* C14H12O8S4 in P-1, triclinic, +1% uniaxial strain along [001], other dimensions held: DD-r²SCANH calculated Eg (direct) 2.799 eV
* AuTlCl4 in C2/m, on the lattice of AuTlBr4: mTASK calculated Eg (direct) 2.377 eV
* YNbSe4 in C2/c, monoclinic, +0.75% biaxial strain in the (100) plane: hybrid DFT (HSE06) calculated Eg (direct) 0.783 eV
* C2N2Se3 in Pnma, orthorhombic: HSE06+D3(BJ) calculated Eg (direct) 3.018 eV
* BiNSe2F6 in Cmmm, orthorhombic: HSE06+D3 (remark: doubtful: two programs disagree under rev-vdW-DF2) calculated Eg (direct) 1.825 eV, reciprocal of the direction-averaged inverse hole effective mass 0.706 m_0
* Ag2O3 in Fdd2, orthorhombic: GW (G0W0 from HSE06) calculated Eg (direct) 1.993 eV
* CH5NSe2 in Pc, monoclinic, at 4 GPa: HISS calculated Eg (direct) 1.916 eV
* In2Ga2S3Se in R3m, rhombohedral: r²SCAN+D3(BJ) calculated Eg (direct) 1.267 eV
* LiNbO3-type ZnTiO3 in R3c, +3.6% uniaxial strain along [0001], other dimensions held: DFT (r2SCAN) calculated Eg (direct) 3.314 eV [expt.: unstrained ZnTiO3 (R-3): band gap = 3.06 eV]
* scheelite LuVO4, +2% uniaxial strain along [110]: DFT-PBEsol calculated Eg (direct) 2.402 eV [expt.: LuVO4 (I41/amd): optical gap = 3.76 eV (at an unstated temperature, by optical absorption, on a single crystal)]
* Sc2In2P3F3 in C2, monoclinic, -3% uniaxial strain along [010]: evGW0@r²SCAN calculated Eg (direct) 1.587 eV
* Bi2SO5 in P1, triclinic, at 5 GPa: LC-ωPBE calculated Eg (direct) 9.367 eV
* Ga7AlTeSe7 in P3m1, at 2 GPa: HSE06+D3 calculated Eg (direct) 1.588 eV
* MgAl2SiO6 in R-3, rhombohedral: hybrid DFT (HSE06) calculated Eg (direct) 7.883 eV, reciprocal of the direction-averaged inverse hole effective mass 1.853 m_0
* LaTaN2O in Fmmm, +1.5% biaxial strain in the (100) plane, other dimensions held: hybrid DFT (HSE06) calculated Eg (direct) 1.614 eV, strain-induced change in total energy 10.19 meV/atom, mean biaxial stress (tension positive) 8.407 GPa [expt.: unstrained LaTaN2O (alloy, Imma): band gap = 2.0 eV (optical measurement)]
* MgHfTiO5 in Cmc2_1, orthorhombic, +2.4% biaxial strain in the (001) plane, other dimensions held: SCAN+rVV10 calculated Eg (direct) 3.617 eV
* Cd2AsN3 in Cmc2_1, orthorhombic: DFT (LDA) calculated Eg (direct) 0.903 eV
* chalcopyrite MgSiAs2, -4.5% biaxial strain in the (100) plane, other dimensions held: hybrid DFT (HSE06) calculated Eg (direct) 1.530 eV, median optical transition energy 5.370 eV, strain-induced change in total energy 48.04 meV/atom, mean biaxial stress (tension positive) -7.981 GPa [expt.: unstrained MgSiAs2 (I-42d): optical gap = 1.83 eV (at an unstated temperature)]
* BaLaCuS2Se in Cmcm, orthorhombic: SCAN0 calculated Eg (direct) 3.238 eV
* Ga6AlN2As5 in Cm, monoclinic, -3.6% uniaxial strain along [010], other dimensions held: hybrid DFT (HSE06) calculated Eg (direct) 0.751 eV, strain-induced change in total energy 14.17 meV/atom, applied uniaxial stress (σ > 0 for tension) -6.799 GPa
* anticotunnite Li2O, at 8 GPa: DD-RSH-CAM calculated Eg (direct) 10.42 eV
* SrZn7O8 in P3m1, trigonal: hybrid DFT (HSE06) calculated Eg (direct) 2.643 eV
* ordered Hf0.5Ti0.5Se2 in C2/m, monoclinic: hybrid DFT (HSE06) calculated Eg (direct) 0.493 eV
* CuAl3P2S2 in P-4m2: MS2 calculated Eg (direct) 1.443 eV
* ordered In0.2Ga0.8P in Cm, monoclinic, on the lattice of InGa4As5: mBJ calculated Eg (direct) 1.633 eV
* ZrMo2O8 in C2/m, -1.6% uniaxial strain along [001]: RS-DDH calculated Eg (direct) 4.947 eV
* SrWO4 in I41/amd: GW (G0W0 from r²SCAN) calculated Eg (direct) 7.303 eV
* Pb3MgS4 in P4/mmm: MS-B86bl calculated Eg (direct) 0.556 eV
* Cu2ZnSnS4 in I-4, -2.4% uniaxial strain along [110]: hybrid DFT (HSE06) calculated Eg (direct) 1.490 eV, strain-induced change in total energy 3.287 meV/atom, applied uniaxial stress (σ > 0 for tension) -2.087 GPa
* BaCaNH in P6_3mc, hexagonal: hybrid DFT (HSE06) calculated Eg (direct) 2.804 eV, reciprocal of the direction-averaged inverse hole effective mass 1.753 m_0
* Ba4CdO5 in I4/m, tetragonal, on the lattice of Ba4SrO5: hybrid DFT (HSE06) calculated Eg (direct) 3.268 eV
* C4H7BrINS2 in Cc, monoclinic: hybrid DFT (HSE06) calculated Eg (direct) 3.669 eV